compound & space group & case & theory & remark & result & measured \\
\hline
FePt3 & I4/mmm, No. 139 & ε_biax = -1.5% in the (001) plane & r²SCAN+SOC & - & net moment 1.02 μB/atom & unstrained Fe0.25Pt0.75 (alloy, Fm-3m): saturation moment per atom = 0.94 μB (4.2 K, magnetization) \\
CsNa2NbO4 & I-42m, No. 121 & - & DFT (PBEsol) & - & elastic constant C33 50.22 GPa; elastic constant C44 15.35 GPa; Poisson's ratio (Hill average) 0.302; longitudinal speed of sound in a polycrystal 4.078 km/s; transverse speed of sound in a polycrystal 2.172 km/s; elastic Debye temperature 277.2 K & - \\
AuAl8 & I4/mmm & +0.75% biaxial strain in the (100) plane & DFT (PBEsol) & - & density of states within about 0.2 eV of the Fermi level 0.337 states/eV per atom; energy relative to the unstrained cell 0.939 meV/atom; mean in-plane stress, positive in tension 1.211 GPa & - \\
Y3ZnGa2 & I4/mmm, No. 139 & +3% biaxial (001) strain at constant perpendicular cell length & r2SCAN meta-GGA & - & mean distance to the nearest neighbour 3.130 Å; shortest distance from Y to its first shell of neighbours 3.121 Å; longest distance from Y to its first shell of neighbours 3.170 Å & - \\
C36H30Te6 & P-1, No. 2 & - & MGGAC & - & theoretical smallest direct gap 1.468 eV & - \\
K3AsP2 & C2/c & +0.8% uniaxial strain along [100] & vdW-DF & - & energy relative to the unstrained cell 0.104 meV/atom; uniaxial stress, positive in tension 0.122 GPa & - \\
As2Sb2Se3Te3 & Imm2, No. 44 & - & AM05 & doubtful: it includes the strain energy of another functional's geometry & energy of formation 0.03 eV/atom & - \\
BaCuSO & Pmmm, No. 47 & - & PBEsol+DMFT & - & theoretical band gap 0.00 eV & - \\
RuIr2Ge & Fm-3m & - & DFT (PBEsol) & - & energy of formation 0.38 eV/atom & - \\
C16H10ZnN4O2 & P-1, No. 2 & pressurized to 2 GPa & HSE06+D3(BJ) & - & volume 8.9 Å³/atom & - \\
PuAl3 & Pm-3m & - & DFT (PBEsol) & not the ground state; doubtful & net moment 1.34 μB/atom & - \\
BeCu2SiS4 & Aem2, No. 39 & - & HSE06 hybrid DFT & - & energy relative to the I-42m order -21.66 meV/atom & - \\
CoIr2Al2 & I4/mmm, No. 139 & - & v2-sregTM & - & net moment 0.52 μB/atom & - \\
Ga2AlSb2P & Imm2, No. 44 & - & r²SCAN+D4 & - & theoretical smallest direct gap 1.220 eV & - \\
CoNi3In2 & Cm, No. 8 & - & DFT (PBEsol) & - & mean distance from the Ni site to its 12 nearest neighbours 2.664 Å & - \\
CdCN2 & P63/mmc, No. 194 & - & TASK & - & mean electron mass 0.54 m_e & - \\